Simulation summary

With r2SCAN-L, we obtain for monoclinic C5H8O3S2 in No. 14 (at 2 GPa) a computed electronic band gap of 3.0 eV.
With GGA-PBEsol, we obtain for tetragonal LaRuGe3 in No. 107 (on the lattice of LaFeGe3) a computed electronic band gap of 0.0 eV.
With SOGGA, we obtain for rhombohedral HgIn4Sb4Te in No. 160 an E_f of 0.0 eV atom⁻¹.
With DFT-LDA, we obtain for tetragonal ordered Ga0.8Al0.2As in No. 82 a volume of 22 Å3/atom.
Calculations on rhombohedral Ga3SbSTe5 in No. 160 with HSE06+D3(BJ) yield a computed electronic band gap of 0.0 eV.
With r²SCAN, we obtain for monoclinic Ga2AlB2As5 in No. 8 (-0.5% biaxial strain in the (010) plane) a lattice parameter a of 19.66 Å, a lattice parameter b of 3.748 Å, a length of lattice vector c of 5.273 Å, a density ρ of 4.990 g/cm³, a ⟨d_NN⟩ of 2.211 Å and a minimum first-shell distance around B of 2.086 Å.
Calculations on monoclinic C28H16N2 in No. 15 (at 4.5 GPa) with HSE06+D3(BJ) (remark: doubtful: the cell isn't fully relaxed) yield a computed electronic band gap of 1.9 eV.
With GGA-PBEsol, we obtain for CuAg6Sb2 in P-62m an E_f of 0.2 eV atom⁻¹.
With HSE06+D3(BJ), we obtain for LuOBr in Pmmn (on the lattice of ScOBr) a CBM effective mass of 0.78 mₑ.
With r²SCAN, we obtain for tetragonal Mn3Co4Ga in No. 123 a DOS near E_F (about ±0.2 eV) of 0.848 states/eV per atom, a spin polarisation near the Fermi level of 42.90 % and a maximum spin magnetic moment on a single atom of 3.113 Bohr magnetons.
With SOGGA, we obtain for rhombohedral CaAu4As2 in No. 166 an E_f of -0.3 eV atom⁻¹.
Calculations on rhombohedral Ba2BiSbO6 with HSE yield a volume of 16 Å3/atom. In the lab, it shows a volume of 15.66 Å³/atom (diffraction).
Calculations on rhombohedral Pt3Mn4 in No. 146 (at 10 GPa) with r²SCAN (remark: not the ground state; doubtful) yield a volume of 14 Å3/atom.
With GGA-PBEsol, we obtain for tetragonal YAu2SnAl in No. 129 (remark: doubtful: two programs disagree under PBEsol) a n at 193 nm of 1.019.
Calculations on Ni3CuAl6 in P3m1 with SevenNet-0 (machine-learned potential) yield an incompressibility of 131 GPa.
Calculations on Sc2RuIr in Fm-3m with r²SCAN yield a lattice parameter a of 6.398 Å, a density ρ of 9.717 g/cm³ and a ⟨d_NN⟩ of 2.771 Å.